First-principles data

| crystal | symmetry | measured | functional | volume [Å³/atom] |
|---|---|---|---|---|
| In3Ga3P2As4 | C222 | - | PBE | 25.6 |
| half-Heusler ZrPdSn | - | volume = 21.05 Å³/atom (diffraction) | PBE | 21.8 |
| NaLiMgMn3O8 | R3m | - | PBE | 10.8 |
| ordered Cd0.75Zn0.25Te0.25Se0.75 | R3m | - | Stillinger-Weber (force field) | 27.9 |